Calculated properties

Q: What does DFT (r2SCAN) give for t-HfO2?
A: The shear modulus is 64 GPa and the Young's modulus is 173 GPa.
In experiments on HfO2 (P21/c), the shear modulus is 109.2 GPa (powder, sonic resonance at room temperature). In experiments on HfO2 (phase not stated), the Young's modulus is 220 GPa.

Task: estimate the DFT (r2SCAN) result for the monoclinic Pt3Si (1 1 0) surface.
Answer: work function 5.42 eV